With r²SCAN+rVV10, we obtain for B2 MgSc (+2% uniaxial strain along [110]) a mean atomic volume of 23.4 Å³/atom. Calculations on ordered Hf0.2Zr0.4Ti0.4N (R-3m) (-2.4% biaxial strain in the (0001) plane, other dimensions held) with SevenNet-l3i5 (machine-learned potential) yield a strain energy of 23.11 meV per atom and a half-trace of the in-plane stress tensor (compression negative) of -14.55 GPa. Calculations on ordered Mg0.5Zn0.25Cd0.25O (P-4m2) with RPBE yield an electron effective mass of 0.25 m0. Calculations on ordered Sn0.5Ge0.5O2 (Cmmm) (+1% biaxial strain in the (001) plane) with HSE06@PBE yield a calculated minimum direct energy gap of 2.248 eV. With PBE+U, we obtain for CoMnNaO4 (Pmmn) a magnetic moment per atom of 0.43 μB/atom. With PBE, we obtain for Fe3Pb4Ru (R3) a calculated bandgap energy of 0.00 eV. With SevenNet-0 (machine-learned potential), we obtain for ordered Sn0.25Si0.75O2 (Cmmm) (+3.38% shear strain between [010] and [001]) a strain energy of 3.405 meV per atom and a τ of 3.537 GPa. With PET-OMat-S (machine-learned potential), we obtain for NiAs-type CrSb (+2.4% biaxial strain in the (10-10) plane) a mean atomic volume of 21.1 Å³/atom. When unstrained CrSb (P63/mmc) is measured, the volume is 19.88 Å³/atom (diffraction).